Calculated properties

Ag<sub>5</sub>Au<sub>3</sub> (Amm2) by PBEsol -> V/N 16.7 Å³ per atom
Hg<sub>4</sub>Mg<sub>3</sub>STe<sub>6</sub> (R3m) by r2SCAN -> V/N 33.1 Å³ per atom
NbMnRhAl (F-43m) by PBEsol -> V/N 13.7 Å³ per atom
La<sub>8</sub>S<sub>3</sub>Sb<sub>2</sub>Sc<sub>2</sub>Se (C2/m) by r2SCAN -> V/N 30.0 Å³ per atom
NpS (Fm-3m) by SevenNet-0 (machine-learned potential) -> V/N 21.1 Å³ per atom
CdPb<sub>3</sub>S<sub>2</sub>Se<sub>2</sub> (R3m), biaxially strained by -0.75% in the (11-20) plane by r2SCAN -> V/N 26.1 Å³ per atom
AlCCoFe<sub>2</sub> (P4/mmm), 1.5 GPa by MACE-MPA-0 (machine-learned potential) -> V/N 10.4 Å³ per atom
C6H12Cl2HgN4O3 (P-1) by SevenNet-0+D3(BJ) (machine-learned potential) -> V/N 10.5 Å³ per atom [observed: volume 10.76 Å³/atom (294 K, diffraction)]